Computed values

B20 RhGe in P213, (001) surface, 4.8 Å film / r2SCAN / work function φ 4.5 eV
omega-titanium, (0001) surface plane, 6.5 Å film / PBEsol / work function φ 3.4 eV [measured: Ti (P63/mmc): work function = 4.45 eV ((0001) face)]
SnGeSb2Te5 in Cm, No. 8, (010) surface plane, 12.4 Å film / HSE06 / calculated smallest direct gap 0.910 eV
ordered Pt3Si0.5Ge1.5 in C2/m, No. 12 / RPBE (remark: doubtful: it includes the strain energy of another functional's geometry) / E_form -0.4 eV per atom
GeSi4C in P3m1, No. 156 / LAK / electronic density of states near the Fermi level (within about 0.4 eV) 0.029 states/eV per atom
ordered GaAs0.5Sb0.5 in R3m, No. 160, (11-20) surface plane, 10.4 Å film / PBE / electron affinity 4.0 eV
14H-cadmium iodide in P3m1, No. 156, 2D form, 1 layer / PBE+D3(BJ) / calculated VBM–CBM gap 2.4 eV [measured: bulk CdI2 (phase not stated): band gap = 3.1 eV (bulk)]
InGa3Se2S2 in P3m1, neutral Ga-on-Se antisite (site 1 of 2), 32-atom cell / PBE+D3(BJ) (remark: doubtful: the moment doesn't fit the electron count, so bands are partly filled on this k-mesh) / total magnetic moment per cell 0.730 Bohr magnetons / largest atomic spin magnetic moment 0.137 Bohr magnetons